Compound & Symmetry & Case & Method & Remark & Lowest direct QP gap from one-shot GW starting from r2SCAN [eV] & r2SCAN-based G0W0 direct–fundamental gap difference [eV] & measured \\
\hline
orthorhombic SiO2 & No. 36 & start: r²SCAN & G0W0@r2SCAN & - & 9.90 & 0.02 & SiO2 (P42/mnm): optical gap 8.75 eV (single crystal, 290 K, optical absorption threshold) \\
RbNa2Zn3As3 & P63/mcm & start: r²SCAN & G0W0@r2SCAN & - & 1.20 & 0.00 & - \\
Na3VO4 & Pmn21 & start: r²SCAN & G0W0@r2SCAN & - & 7.09 & 0.05 & - \\
cubic perovskite CsCdF3 & - & start: r²SCAN & G0W0@r2SCAN & - & 8.44 & 1.46 & - \\
trigonal Tl3InS4 & No. 164 & start: r²SCAN & G0W0@r2SCAN & - & 1.51 & 0.91 & - \\
monoclinic SrB2O4 & No. 14 & - & G0W0@r2SCAN & - & 9.48 & 0.00 & - \\
rhombohedral (H3O)LiSO4 & No. 146 & - & G0W0@r2SCAN & - & 9.35 & 0.06 & - \\
orthorhombic Na2LiGaAs2 & No. 64 & - & G0W0@r2SCAN & - & 1.85 & 0.00 & - \\
NaYS4 & P4/nbm & start: r²SCAN & G0W0@r2SCAN & - & 3.16 & 0.65 & - \\
tetragonal SrSm2Se4 & No. 122 & - & G0W0@r2SCAN & 4f levels left out & 3.06 & 0.00 & - \\
KLiZnS2 & I-4m2 & - & G0W0@r2SCAN & - & 4.48 & 0.05 & - \\
hexagonal LuZnPS & No. 186 & start: r²SCAN & G0W0@r2SCAN & - & 3.34 & 1.36 & - \\
monoclinic LiBO2 & No. 9 & - & G0W0@r2SCAN & - & 12.04 & 0.28 & LiBO2 (P21/c): optical gap 7.56 eV (vacuum-UV transmission cutoff) \\
monoclinic TlF2 & No. 14 & start: r²SCAN & G0W0@r2SCAN & - & 4.52 & 0.28 & - \\
rhombohedral NaLaS2 & No. 166 & - & G0W0@r2SCAN & - & 4.42 & 0.50 & - \\
cubic CdSc2S4 & No. 227 & - & G0W0@r2SCAN & - & 2.45 & 0.00 & optical gap 2.3 eV (spinel, optical absorption) \\